formula; symmetry; case; expt.; theory; remark; result
černýite (copper cadmium tin sulfide); -; -; -; PET-OMAD-S (machine-learned potential); -; lowest zone-center optical phonon frequency (negative if imaginary) 59.04 1/cm
Nb2RuCo; No. 123; -; -; HSE; -; computed band gap E_g 0.0 eV
YRhTe; No. 216; -; -; HSE; doubtful: it includes the strain energy of another functional's geometry; E_form -1.4 eV/atom
Ga3AlBi3As; No. 6; -; -; GGA-PBEsol; -; average volume per atom 29 Å3/atom
BaPt4Mg; No. 216; -; -; PET-OMat-S (machine-learned potential); -; "G_H 15.56 GPa; E_VRH 44.76 GPa; elastic constant C11 159.5 GPa; elastic constant C12 100.9 GPa; elastic constant C44 9.90 GPa; Poisson's ratio (Voigt–Reuss–Hill average) 0.438"
GaAl2P3; No. 156; at 2 GPa; -; PET-MAD-S 1.6 (machine-learned potential); -; "average κ_L at 300 K 55.10 W/m-K; lattice contribution to the thermal conductivity normal to the c axis at 300 K 62.22 W/m-K; lattice thermal conductivity κ_L along c at 300 K 40.85 W/m-K; lattice thermal conductivity (κ_xx + κ_yy + κ_zz)/3 at 300 K with one isotope per element 56.54 W/m-K"
Na2ZnSiTe4; No. 82; -; -; PET-OMat-S (machine-learned potential); -; lowest zone-center optical phonon frequency (negative if imaginary) 45.25 1/cm
Cs2SeSO5; No. 1; -; -; GW (G0W0 from HSE06); -; computed min. direct gap 7.132 eV
Rb2Cu2OSe; No. 38; -; -; GGA-PBEsol; -; E_form -0.7 eV/atom
KLi2F3; No. 71; -; -; DD-r2SCANH+SOC; -; computed band gap E_g 13.5 eV
VTiGe; No. 189; -; -; MACE-MPA-0 (machine-learned potential); -; E_form -0.4 eV/atom
GeSbSe3; No. 160; -; -; LDA; -; density of states within about 0.2 eV of the Fermi energy 0.534 states/eV per atom
KCdTlCl6; P312; -; -; GGA-PBEsol; -; static k value 8
GaO; Immm; -; -; r²SCAN; -; average volume per atom 13 Å3/atom
cubic copper(I) nitride; -; +0.8% biaxial strain in the (110) plane; unstrained Cu3N (Pm-3m): volume = 13.87 Å³/atom (diffraction); GGA-PBEsol; -; average volume per atom 14 Å3/atom
BTe; No. 42; -; -; rVV10; -; average volume per atom 22 Å3/atom